According to PET-MAD-S 1.6 (machine-learned potential), tetragonal MgCaS₂ in P4/mmm ((001)-plane biaxial strain: +1.2%) has an energy relative to the unstrained structure of 2.793 meV per atom and a direction-averaged in-plane stress σ_ip (positive for tension) of 1.757 GPa.
According to HSEsol, orthorhombic Al₂Ru in Fddd ((100)-plane biaxial strain: -0.5%) has a mean atomic volume of 13 Å³ per atom.
According to DFT-PBEsol, TlIn4Br3I2 in C2/m has a theoretical bandgap of 0.9 eV.
At the SCAN+rVV10 level, rhombohedral TiGe₃C₄ in R3m shows a hole conductivity effective mass (directional harmonic mean) of 0.489 m₀.
At the DFT (LDA) level, L10 AlTi (uniaxial strain ε = -2% along [001]) shows an average DOS within approximately ±0.2 eV of the Fermi level of 0.898 states/eV per atom, a Fermi velocity averaged over the Fermi surface of 3.684 10⁵ m/s, an energy relative to the unstrained structure of 1.640 meV per atom and a stress along the uniaxial loading direction (positive for tension) of -1.708 GPa.
At the evGW0@r2SCAN level, orthorhombic SiC in Imm2 (at a pressure of 10 GPa) shows a theoretical bandgap of 1.3 eV. Experimentally, SiC (6H, P63mc) at ambient pressure has a band gap of 3.05 eV (approximate).
At the DFT-PBEsol level, cubic AlAg₂La in Fm3̄m shows an average DOS within approximately ±0.2 eV of the Fermi level of 0.436 states/eV per atom, a Fermi velocity averaged over the Fermi surface of 5.390 10⁵ m/s, a Drude ħω_p (rms average over x, y and z) of 4.071 eV and a direction-averaged ρλ of 17.99 10⁻¹⁶ Ω m².
At the DFT-HSE06 level, Cu2SiO4 in I-42d (+1.6% biaxial strain in the (001) plane, other dimensions held) (remark: doubtful) shows a theoretical bandgap of 2.6 eV.
At the rVV10 level, rhombohedral Ti₃Te₄ in R3̄m shows a net spin moment of 0.5 μB/atom.
At the DFT-HSE06 level, GeSi2 in P-3m1 (-0.5% biaxial strain in the (0001) plane) shows a theoretical direct gap E_g,dir of 2.010 eV.
According to DFT-r2SCAN, rhombohedral Al₇NP₃As₃ in R3m has a hole conductivity effective mass (directional harmonic mean) of 0.348 m₀.
At the DFT-r2SCAN level, orthorhombic WFeB₄ in Immm (remark: doubtful) shows a lowest Γ-point phonon frequency excluding acoustic modes (imaginary reported as negative) of 104.9 cm⁻¹.
At the DFT-PBEsol level, PrRhSi in P4/nmm shows a mean atomic volume of 19 Å³ per atom.
At the DFT-HSE06 level, rhombohedral Hf₂BiNaO₆ in R3 (uniaxial strain ε = +1% along [112̄0]) shows a theoretical bandgap of 4.5 eV.
At the PET-OMat-S (machine-learned potential) level, Sc2N in P63mc shows a Hill-averaged shear modulus G_H of 45.76 GPa, a modulus of elasticity (Hill average) of 117.7 GPa, a C11 of 205.7 GPa, a C12 of 58.79 GPa, a C13 of 27.74 GPa and a C33 of 188.0 GPa.
According to B1WC, monoclinic WNiO₄ in P2/c ((010)-plane biaxial strain: +1.5%) (remark: not the ground state) has a maximum local spin moment of 1.694 μ_B. Experimentally, unstrained WNiO4 (P2/c) has an ordered moment of 2.25 μB (single crystal, for Ni, single-crystal neutron diffraction).
At the EAM (force field) level, cubic CuWTa₂ in Fm3̄m shows a lowest Γ-point phonon frequency excluding acoustic modes (imaginary reported as negative) of 127.8 cm⁻¹.
According to DFT-r2SCAN, SrZrAsPO8 in Cm (remark: doubtful) has a hole conductivity effective mass (directional harmonic mean) of 4.944 m₀.
At the DFT (LDA) level, trigonal AlB₃P₂As₂ in P3m1 ((0001)-plane biaxial strain: +1%) shows an average DOS within approximately ±0.2 eV of the Fermi level of 0.152 states/eV per atom, an energy relative to the unstrained structure of 1.629 meV per atom and a direction-averaged in-plane stress σ_ip (positive for tension) of 2.435 GPa.
According to AM05, MgV2O6 in C2/m has a mean atomic volume of 13 Å³ per atom. Measurements on it find a volume of 11.28 Å³/atom (diffraction).
At the PET-MAD-S 1.6 (machine-learned potential) level, tetragonal GaInSbP in P4/nmm (fixed InGaSbAs cell) (remark: without LO-TO splitting) shows an ω_max(Γ) of 237 cm⁻¹.
According to DFT-HSE06, orthorhombic Hf₂N in Pnnm has an average DOS within approximately ±0.2 eV of the Fermi level of 0.312 states/eV per atom.
According to rVV10, monoclinic BiSb₃S₄Te₂ in Cm has a mean atomic volume of 28 Å³ per atom.
According to DFT-PBEsol, Pb2SSe in R-3m has a theoretical direct gap E_g,dir of 0.179 eV. Measurements on PbS0.5Se0.5 (alloy, Fm-3m) find a band gap of 0.33 eV (300 K).
According to DFT-PBEsol, trigonal ZrHfO₂ in P321 has an average DOS within approximately ±0.4 eV of the Fermi level of 0.076 states/eV per atom, a Hill-averaged shear modulus G_H of 130.1 GPa, a modulus of elasticity (Hill average) of 326.1 GPa, an ω_max(Γ) of the simulation cell of 550.0 cm⁻¹, an energy relative to the composition-weighted average of ZrO and HfO in their P6̄2m forms of 0.880 meV per atom and a VRH Poisson's ratio of 0.254.
According to revPBE0, rhombohedral CdPb₃SSe₃ in R3m has a theoretical bandgap of 1.6 eV.
At the optPBE-vdW level, tetragonal Li₂Sr₂SiGe in P4mm shows a ΔE_f of -0.4 eV per atom.
At the DFT-PBEsol level, tetragonal InCuS₂ in P4̄m2 (fixed CuInSe₂ cell) shows a theoretical bandgap of 0.0 eV. Experiment gives unstrained InCuS2 (chalcopyrite, I-42d) a band gap of 1.53 eV.
At the DFT-HSE06 level, tetragonal Ba₄SbP in P4/mmm shows a C33 of 56.34 GPa, a C44 of 8.64 GPa, a VRH Poisson's ratio of 0.299, a polycrystalline longitudinal elastic wave velocity v_l of 3.112 km/s, a polycrystalline transverse sound velocity of 1.667 km/s and a Debye temperature from elastic wave velocities of 159.8 K.
At the DFT-r2SCAN level, rock-salt SnAs in Fm-3m shows an a-axis lattice constant of 5.754 Å, a crystal density of 6.750 g cm⁻³, an average nearest-neighbour interatomic distance of 2.877 Å and a mean interatomic distance between tin and its 6 nearest neighbouring atoms of 2.877 Å. As measured, SnAs (Fm-3m) has a = 5.69 Å (NaCl type (B1)).
At the PET-OMat-S (machine-learned potential) level, tetragonal AlGaY₃N₅ in I4mm shows a mean atomic volume of 13 Å³ per atom.
At the DFT (LDA) level, CdI2-type GeI₂ ((0001)-plane biaxial strain: -0.75%) shows a lowest Γ-point phonon frequency excluding acoustic modes (imaginary reported as negative) of 89.41 cm⁻¹.